First-principles data

With r²SCAN, we obtain for TaVOs (No. 107) a K_0 of 273 GPa.
With PBE0, we obtain for CsSbF₆ (No. 216) a cell volume per atom of 26.3 Å^3/atom. When CsSbF6 (R-3) is measured, the volume is 18.62 Å³/atom (diffraction).
With HSE, we obtain for Cs₂AgFeF₆ (No. 225) a calculated E_g^dir of 4.12 eV and a mass per unit volume of 5.05 g/cm^3.
With GGA-PBE, we obtain for Mn2CrO6 (P42/mnm) a cell volume per atom of 9.4 Å^3/atom.
Calculations on NaNiO2 (Pmmn) with r²SCAN+U yield a max. atomic moment of 0.94 μ_B, a μ_0M_s of 0.00 T and an energy of the lowest non-ferromagnetic order relative to the ferromagnetic state of -52.4 meV per magnetic atom. When NaNiO2 (monoclinic Jahn-Teller distorted layered structure, C2/m) is measured, the ordered moment is 1 μB (powder, for Ni, neutron diffraction).
With HSE, we obtain for Rb₃AuO (No. 167) a calculated E_g^dir of 1.15 eV.
With r²SCAN, we obtain for Na₄SrP₂ (No. 166) a mass per unit volume of 2.41 g/cm^3, a ΔE vs. competing phases of 41 meV per atom and a cohesive energy E_c of 2.49 eV per atom.
With r²SCAN, we obtain for BiOsO4 (Cmcm) a max. atomic moment of 0.88 μ_B, a μ_0M_s of 0.00 T and an energy of the lowest non-ferromagnetic order relative to the ferromagnetic state of -154 meV per magnetic atom.
With HSE, we obtain for Mg3Al2P4 (I222) a calculated band-gap energy of 2.36 eV.
With GGA-PBEsol, we obtain for SbO₂F (No. 62) a mass per unit volume of 5.17 g/cm^3.
Calculations on RbAgNi₂F₆ (No. 225) with r²SCAN+U yield a max. atomic moment of 1.74 μ_B, a μ_0M_s of 0.00 T and an energy of the lowest non-ferromagnetic order relative to the ferromagnetic state of -71 meV per magnetic atom.
Calculations on KAuBr4 (P21/c) with r²SCAN yield a mass per unit volume of 4.66 g/cm^3, a ΔE vs. competing phases of -33 meV per atom and a cohesive energy E_c of 2.46 eV per atom.
Calculations on Nb₂FeB₂ (No. 127) with GGA-PBE yield a cell volume per atom of 11.4 Å^3/atom.
Calculations on CuMnF₅ (No. 15) with r²SCAN+U+rVV10 yield a cell volume per atom of 12.4 Å^3/atom.
Calculations on Cs₂NaLaBr₆ (No. 87) with HSEsol yield a cell volume per atom of 37.5 Å^3/atom.
Calculations on ZnCr₂Se₄ (No. 186) with r²SCANh yield an energy gap at the r²SCANh level of 1.07 eV and an offset of the lowest direct bandgap above the fundamental bandgap with the r2SCANh hybrid functional of 0.24 eV. When ZnCr2Se4 (spinel, Fd-3m) is measured, the optical gap is 1.3 eV (298 K).